AlIn<sub>3</sub>O<sub>6</sub> (R3), biaxially strained by -0.8% in the (11-20) plane by DFT (PBE) -> lattice parameter c 14.15 Å, density 6.547 g/cm^3, average nearest-neighbour interatomic distance 2.009 Å, min. O–1NN distance 1.922 Å, longest O–neighbour distance in the first coordination sphere 2.308 Å, perpendicular strain ε<sub>⊥</sub> along the (11-20) normal 0.652 %
hcp elemental cadmium, biaxially strained by -4.5% in the (10-10) plane by DFT (PBEsol) -> lattice parameter c 5.382 Å, density 8.911 g/cm^3, average nearest-neighbour interatomic distance 2.809 Å, min. Cd–1NN distance 2.809 Å, longest Cd–neighbour distance in the first coordination sphere 3.760 Å, perpendicular strain ε<sub>⊥</sub> along the (10-10) normal 8.837 %; vs experiment: unstrained Cd (distorted hexagonal, P63/mmc): density = 8.65 g/cm³; unstrained Cd (hcp, P63/mmc): a = 2.98, c = 5.62 Å (298 K)
Ta<sub>2</sub>NbN<sub>3</sub> (R32), biaxially strained by +1.6% in the (10-10) plane by DFT-LDA -> lattice parameter c 8.693 Å, density 12.80 g/cm^3, average nearest-neighbour interatomic distance 2.216 Å, min. Nb–1NN distance 2.224 Å, longest Nb–neighbour distance in the first coordination sphere 2.244 Å, perpendicular strain ε<sub>⊥</sub> along the (10-10) normal -0.899 %
beta-trisilicon tetranitride (P6<sub>3</sub>/m), uniaxial strain ∥ [11-20]: +3% by DFT (PBE) -> lattice parameter c 2.916 Å, density 3.090 g/cm^3, average nearest-neighbour interatomic distance 1.749 Å, min. Si–1NN distance 1.744 Å, longest Si–neighbour distance in the first coordination sphere 1.766 Å, mean transverse normal strain -0.780 %; vs experiment: unstrained Si3N4 (β, P63/m): a = 7.604, c = 2.908 Å, density = 3.1 g/cm³ (ceramic, hot-pressed)
tungsten digermanide (I4/mmm), biaxially strained by +0.5% in the (100) plane by DFT (PBEsol) -> lattice parameter c 8.237 Å, density 12.12 g/cm^3, average nearest-neighbour interatomic distance 2.684 Å, min. W–1NN distance 2.696 Å, longest W–neighbour distance in the first coordination sphere 2.779 Å, perpendicular strain ε<sub>⊥</sub> along the (100) normal -0.331 %; vs experiment: unstrained WGe2 (I4/mmm): a = 3.32, c = 8.192 Å (powder, diffraction); unstrained WGe2 (MoSi2 type, I4/mmm): density = 12.1 g/cm³ (X-ray density, Ge-rich limit of homogeneity range, X-ray powder diffraction)
BaSrZrNbO6 (P4mm), +2.4% biaxial strain in the (100) plane by DFT (PBE) -> lattice parameter c 8.512 Å, density 5.660 g/cm^3, average nearest-neighbour interatomic distance 2.244 Å, min. Sr–1NN distance 2.898 Å, perpendicular strain ε<sub>⊥</sub> along the (100) normal -1.223 %
Rb2CsScF6 (rubidium cesium scandium fluoride) (I4/m), (110)-plane biaxial strain: +2.4% by r2SCAN meta-GGA -> lattice parameter c 9.938 Å, density 3.664 g/cm^3, average nearest-neighbour interatomic distance 2.282 Å, min. Rb–1NN distance 2.876 Å, longest Rb–neighbour distance in the first coordination sphere 2.935 Å, perpendicular strain ε<sub>⊥</sub> along the (110) normal -2.272 %
lead silicofluoride (R-3), biaxially strained by +0.5% in the (10-10) plane by DFT-LDA -> lattice parameter c 14.01 Å, density 5.756 g/cm^3, average nearest-neighbour interatomic distance 1.780 Å, min. Pb–1NN distance 2.459 Å, longest Pb–neighbour distance in the first coordination sphere 2.466 Å, perpendicular strain ε<sub>⊥</sub> along the (10-10) normal -0.459 %
Fe<sub>2</sub>CoPd<sub>5</sub> (P4/mmm), biaxially strained by +1.5% in the (100) plane by DFT (PBEsol) -> lattice parameter c 3.812 Å, density 10.63 g/cm^3, average nearest-neighbour interatomic distance 2.632 Å, min. Co–1NN distance 2.649 Å, longest Co–neighbour distance in the first coordination sphere 2.718 Å, perpendicular strain ε<sub>⊥</sub> along the (100) normal -1.067 %
CaZrO3 (P4mm) by DFT (PBE) (remark: doubtful) -> lattice parameter c 4.442 Å
PtRhAl<sub>4</sub> (P4/mmm), uniaxial strain ∥ [100]: +3% by DFT (PBEsol) -> lattice parameter c 5.515 Å, density 6.479 g/cm^3, average nearest-neighbour interatomic distance 2.554 Å, min. Pt–1NN distance 2.558 Å, longest Pt–neighbour distance in the first coordination sphere 2.758 Å, mean transverse normal strain -0.413 %
VMnN (I4<sub>1</sub>md), uniaxial strain ∥ [100]: +1.5% by DFT (PBE) (remark: doubtful) -> lattice parameter c 7.690 Å, density 6.469 g/cm^3, average nearest-neighbour interatomic distance 1.930 Å, min. Mn–1NN distance 1.953 Å, longest Mn–neighbour distance in the first coordination sphere 2.019 Å, mean transverse normal strain -0.587 %